Task: estimate the DD-RSH-CAM with spin-orbit coupling result for SnSiO4 [I41md].
Answer: computed energy band gap 5.91 eV

Task: estimate the r2SCAN result for Mg2Zr5O12 [P-1].
Answer: average volume per atom 11.6 Å3/atom

Task: estimate the r2SCAN+rVV10 result for Ga<sub>3</sub>AsSe<sub>3</sub> [Pmm2].
Answer: total magnetic moment per atom 0.00 μB per atom

Q: What does r2SCAN give for the (010) surface of NaCa3SiS3 [Pban]?
A: The surface energy σ is 0.45 J m⁻².

Q: What does a learned potential, on slabs that it relaxed and DFT didn't give for In9Se8 [P-6m2]?
A: The area-weighted surface energy of the Wulff shape (MLIP-relaxed slabs, no DFT relaxation) is 0.23 J m⁻², the percentage area of the dominant form in the equilibrium habit, from slabs optimised with a machine-learned interatomic potential and not DFT is 59 %, the Wulff shape flatness (MLIP-relaxed slabs, no DFT relaxation) is 2.96, the elongation of the equilibrium crystal shape from slabs relaxed with a machine-learned potential rather than DFT is 1 and the Wulff shape sphericity (MLIP-relaxed slabs, no DFT relaxation) is 0.77.

Q: What does r2SCAN give for Ba<sub>24</sub>AuIn<sub>16</sub>P<sub>31</sub> [P1]?
A: The E<sub>form</sub> is -1.00 eV atom⁻¹.

Task: estimate the HSE06 result for Ca<sub>12</sub>RhCu<sub>11</sub>As<sub>12</sub> [P-62m].
Answer: average volume per atom 20.2 Å3/atom

Q: What does r2SCAN give for Ir8Zn4GaSi3 [P4/mmm]?
A: The total magnetic moment per atom is 0.00 μB per atom.

Task: estimate the r2SCAN result for Ce2ZrO6 [C2/c].
Answer: signed distance to the hull of all other phases (positive above) 35 meV per atom

Q: What does r2SCAN give for PbSn(BO<sub>3</sub>)<sub>2</sub> [R-3]?
A: The total magnetic moment per atom is 0.00 μB per atom.

Q: What does r2SCAN give for PbRh4O8 [R-3m]?
A: The calculated density is 6.63 g/cm^3, the signed distance to the hull of all other phases (positive above) is 97 meV per atom, the E<sub>coh</sub> is 4.55 eV atom⁻¹ and the density of states at the Fermi energy is 0.37 per eV per atom.

Q: What does r2SCAN give for RbHf<sub>5</sub>Zr<sub>2</sub>N<sub>8</sub> [P-6m2]?
A: The E<sub>form</sub> is -1.78 eV atom⁻¹.

Q: What does r2SCAN+rVV10 give for a CsLa<sub>3</sub>SnTe<sub>3</sub>(11-3) slab [P2/m]?
A: The E<sub>vac</sub> − E<sub>F</sub> is 3.40 eV.

Task: estimate the r2SCAN+U result for Li<sub>3</sub>Mg<sub>5</sub>Ti<sub>14</sub>Si<sub>2</sub>O<sub>32</sub> [P1].
Answer: computed energy band gap 1.01 eV

Task: estimate the r2SCAN result for Ag<sub>3</sub>TaO<sub>4</sub> [P4<sub>1</sub>22].
Answer: E<sub>form</sub> -1.40 eV atom⁻¹

Task: estimate the r2SCAN+rVV10 result for TiVGa<sub>6</sub> [P4/mmm].
Answer: bulk modulus K 125 GPa

Task: estimate the r2SCAN+rVV10 result for Ca<sub>3</sub>C<sub>18</sub>F<sub>2</sub> [P3m1].
Answer: E<sub>form</sub> -0.57 eV atom⁻¹

Task: estimate the r2SCAN result for interstitial He in Nb2Se [C2/m].
Answer: binding energy of a single interstitial He atom 0.00 eV, lattice volume expansion due to a single helium interstitial 0.0 Å³ and difference in total cell magnetic moment (with minus without one interstitial He atom) 0.00 μB

Task: estimate the r2SCAN+rVV10 result for Bi<sub>4</sub>As<sub>3</sub>Se [Pm].
Answer: total magnetic moment per atom 0.00 μB per atom

Q: What does r2SCAN give for Ba<sub>3</sub>Sb<sub>2</sub>Te<sub>6</sub> [R-3c]?
A: The E<sub>form</sub> is -1.13 eV atom⁻¹.

Task: estimate the r2SCAN result for an interstitial helium atom (He<sub>i</sub>) in Hf<sub>2</sub>TaAlC<sub>2</sub> [P6<sub>3</sub>/mmc].
Answer: difference in total cell magnetic moment (with minus without one interstitial He atom) 0.00 μB

Q: What does r2SCAN give for the (11-24) surface of TbBeP [P63/mmc]?
A: The E<sub>vac</sub> − E<sub>F</sub> is 3.33 eV.

Task: estimate the PBEsol result for Ir2Zn2B [P4/mbm].
Answer: E<sub>form</sub> -0.24 eV atom⁻¹

Task: estimate the r2SCAN result for Tl<sub>3</sub>In<sub>5</sub>S<sub>8</sub> [Cc].
Answer: calculated density 5.29 g/cm^3, signed distance to the hull of all other phases (positive above) 38 meV per atom and E<sub>coh</sub> 3.29 eV atom⁻¹

Task: estimate the r2SCAN+U result for Mg13NbV6F40 [Pmmm] (remark: the magnetic order is undecided).
Answer: maximum local magnetic moment 2.28 μB, magnetisation μ<sub>0M</sub> 0.05 T and magnetic energy difference ΔE = E<sub>other</sub> − E<sub>FM</sub> (lowest-energy other order) -25 meV per magnetic atom

Q: What does r2SCAN give for a neutral K vacancy in KNaC2 [Pnma]?
A: The change in total cell magnetization due to one vacancy is 0.57 μB.

Task: estimate the r2SCAN result for a Ti<sub>6</sub>Sn<sub>2</sub>O(10-11) slab [P-3m1].
Answer: E<sub>vac</sub> − E<sub>F</sub> 3.94 eV

Q: What does r2SCAN give for CoGaAl<sub>2</sub> [Cmcm]?
A: The modulus of rigidity (G) is 71 GPa and the elastic modulus (E) is 177 GPa.

Q: What does r2SCAN give for CsKGa<sub>2</sub>O(BO<sub>3</sub>)<sub>2</sub> [C222<sub>1</sub>]?
A: The average volume per atom is 17.8 Å3/atom.

Task: estimate the r2SCAN result for the (111) surface of PbLu2S4 [Fd-3m].
Answer: ΔE<sub>ads</sub> of undissociated H<sub>2</sub> at the r²SCAN level -0.22 eV

Task: estimate the r2SCAN result for Tb6ThSe8 [C2/m].
Answer: modulus of rigidity (G) 42 GPa and elastic modulus (E) 106 GPa

Task: estimate the r2SCAN+D4 result for a lanthanum tritelluride(010) slab [Cmcm].
Answer: E<sub>vac</sub> − E<sub>F</sub> 5.19 eV
As measured, LaTe3 (Cmcm) has a work function of 4.7 eV (film, 20 nm, (010) face, Kelvin probe force microscopy immediately after exfoliation).